First-principles data

Cs2CuBeF6 (Pc) by r²SCAN (remark: the magnetic order is undecided) -> magnetic moment 0.10 μB/atom
CuFeF₅ (P-1) by r²SCAN -> largest atomic moment 3.86 μB, magnetisation 0.00 T, lead of parallel spins over the best other order -6 meV per magnetic atom
MnSnCl₄ (Fdd2) by r²SCAN+U -> largest atomic moment 4.50 μB, magnetisation 0.00 T, lead of parallel spins over the best other order -12 meV per magnetic atom
LiPt₂ (Fm-3m) by r²SCAN -> volume 14.4 Å³/atom [experimental value: LiPt2 (Fd-3m): volume = 18.29 Å³/atom (diffraction)]
Ti₄Sb₃ (I-43d) by GGA-PBE -> computed band gap 0.00 eV
Rb₄CdCl₆ (R-3c) by r²SCAN+rVV10 -> formation energy -2.09 eV/atom [experimental value: formation enthalpy = -2180 kJ/mol (by solution calorimetry)]
Pd₂Tl (Pnma) by r²SCAN -> volume 17.4 Å³/atom
Ra₂DyBiO₆ (Fm-3m) by r²SCAN+rVV10 -> volume 16.2 Å³/atom
Cs₂PdI₆ (Fm-3m), gap: HSE06, wavelength: 589, thickness: 500 by r²SCAN with independent particles and HSE06's gap -> electronic permittivity by independent particles 6.85
NiBO₃ (R-3), compare: mixture by RPBE -> volume in RPBE 8.81 Å³ per atom, formation energy in RPBE -1.335 eV per atom, largest moment on an atom in RPBE 1.41 μB
MnCl3 (R-3c) by r²SCAN+rVV10 -> computed band gap 0.00 eV
Sc₄In₂TeO₁₂ (P1) by r²SCAN -> energy above competing phases 17 meV/atom
TaMo₂N₂ (P6₃/mmc) by r²SCAN -> bulk modulus 334 GPa
BaNi₂Sn₂ (Cmcm) by r²SCAN -> volume 23.4 Å³/atom
KVMoCl₆ (P3) by r²SCAN+rVV10 -> computed band gap 1.53 eV
B2 YCu by r²SCAN -> shear modulus 37 GPa, Young's modulus 96 GPa